Computed values

crystal & space group & case & observed & method & remark & result \\
\hline
Pd2AgSn2 & P3m1 & - & - & LAK & - & density of states within about 0.2 eV of the Fermi level 0.279 states/eV per atom \\
ordered Ba$_{0.5}$Sr$_{0.5}$Nb$_2$O$_6$ & P2/m & - & - & r2SCAN & doubtful & hole mass (harmonic mean over directions) 1.798 m_e \\
Sb$_2$S$_2$Te & R$\bar{3}$m & +0.75% biaxial strain in the (0001) plane & - & PBEsol+D3 & - & energy relative to the unstrained cell 0.777 meV/atom; mean in-plane stress, positive in tension 0.639 GPa \\
HfZr$_2$MoN$_4$ & P$\bar{6}$m2 & - & - & PBEsol & - & density of states within about 0.2 eV of the Fermi level 0.513 states/eV per atom; shear modulus (Hill average) 123.7 GPa; Young's modulus (Hill average) 324.4 GPa; elastic constant C11 463.2 GPa; elastic constant C12 206.8 GPa; elastic constant C13 178.3 GPa \\
CaAlSi & Cmcm & - & - & HSE06 & doubtful: it includes the strain energy of another functional's geometry & formation energy -0.32 eV/atom \\
TaV$_2$C & P6$_3$/mmc & - & - & MACE-MPA-0 (machine-learned potential) & - & formation energy -0.38 eV/atom \\
BeCdSe$_2$ & C2 & - & - & PBEsol & - & volume 22.0 Å³/atom \\
LaY2In & P4/mmm & - & - & vdW-DF & - & volume 32.0 Å³/atom \\
PtCoO$_2$ & R$\bar{3}$m & +3% biaxial strain in the (10-10) plane & - & OFR2 & - & mean Fermi velocity 4.455 10⁵ m/s; energy relative to the unstrained cell 29.07 meV/atom; mean in-plane stress, positive in tension 14.71 GPa \\
LuAlTa$_2$O$_8$ & Imm2 & - & - & MACE-MPA-0 (machine-learned potential) & - & lowest optical phonon at the zone centre (negative if imaginary) 63.84 cm⁻¹ \\
HfSSe & P3m1 & on the lattice of MoSSe & - & HISS+SOC & - & theoretical band gap 0.00 eV \\
BaMgLa$_2$O$_5$ & Immm & - & - & MACE-MPA-0 (machine-learned potential) & - & volume 15.8 Å³/atom \\
Sn$_2$SiC$_3$ & Imm2 & - & - & r2SCAN & - & density 5.991 g/cm³; mean distance to the nearest neighbour 1.985 Å; lattice constant a 3.389 Å; lattice constant b 10.21 Å; lattice constant c 4.831 Å; mean distance from Si to its 4 nearest neighbours 1.924 Å \\
SrBa$_2$Zn$_2$Ga$_2$ & R$\bar{3}$m & - & - & PBEsol & - & lowest optical phonon at the zone centre (negative if imaginary) 34.96 cm⁻¹; resistivity from phonons at 300 K (in the basal plane) 82.03 μΩ cm; resistivity from phonons at 300 K (along c) 174.4 μΩ cm; electron-phonon coupling constant λ 0.449; electrons' mean free path at 300 K 3.620 nm \\
Cs2ZnGeTe4 & I-42m & - & - & HSE06 & - & density 4.950 g/cm³; mean distance to the nearest neighbour 2.876 Å; lattice constant a 9.204 Å; lattice constant c 7.240 Å; mean distance from the Ge site to its 4 nearest neighbours 2.608 Å \\
K$_2$SbO$_3$F & I4mm & - & - & HLE16 & - & mean electron effective mass 0.54 m_e \\
ordered Cd$_{0.2}$Hg$_{0.8}$Se$_{0.6}$Te$_{0.4}$ & Imm2 & +1.6% biaxial strain in the (001) plane, other dimensions held & - & PET-OMat-S (machine-learned potential) & without LO-TO splitting & highest zone-center phonon frequency 149 cm-1 \\
V3Al & Pm-3n & - & - & PBEsol & without LO-TO splitting & highest zone-center phonon frequency 363 cm-1 \\
VMo$_2$B$_2$ & P4/mbm & - & - & r2SCAN & - & volume 10.8 Å³/atom \\
As2Se3 & C2/m & - & - & PET-OMat-S+D3(BJ) (machine-learned potential) & without LO-TO splitting & highest zone-center phonon frequency 246 cm-1 \\
FeNi$_2$Cu & P4/mmm & on the lattice of FePd2Cu & - & r2SCAN & - & density of states within about 0.2 eV of the Fermi level 0.636 states/eV per atom; mean Fermi velocity 4.313 10⁵ m/s; spin polarisation near the Fermi level -48.25 %; largest spin moment on one atom 3.291 μB \\
PbBiO$_2$F & P2$_1$/m & - & - & r2SCAN & - & static dielectric constant 27.1 \\
ZnCdSn2P2As2 & C2 & - & - & PET-MAD-S 1.6+D3(BJ) (machine-learned potential) & - & volume 25.0 Å³/atom \\
BaHfN$_2$O$_8$ & C2/m & - & - & QSGW & - & theoretical band gap 7.05 eV \\
KLa$_2$NbO$_6$ & C2/m & - & - & HSEsol & - & theoretical smallest direct gap 5.250 eV \\
YScGaN$_3$ & P3m1 & - & - & PET-OMat-S (machine-learned potential) & - & bulk modulus 174 GPa \\
Sr$_2$Pb & Fm$\bar{3}$m & - & - & WC & without LO-TO splitting & highest zone-center phonon frequency 109 cm-1 \\
V$_4$CrFe & P4/mmm & +1% biaxial strain in the (001) plane & - & WC & - & theoretical band gap 0.00 eV \\
Cu2AgZn & P4mm & - & - & LDA & doubtful: it relaxed to a cell whose proportions differ from the given one's by over 8% & formation energy -0.04 eV/atom \\
L21 ZrCu$_2$In & - & - & volume 16.15 Å³/atom (diffraction) & rMS-RPBEl & - & volume 16.3 Å³/atom \\
SrMgAl4 & P6/mmm & on the lattice of SrMgGa4 & - & r2SCAN & - & mean distance to the nearest neighbour 2.806 Å; mean distance from the Al site to its 10 nearest neighbours 2.988 Å \\
cubic dititanium carbide & - & - & - & LAK & - & volume 13.7 Å³/atom \\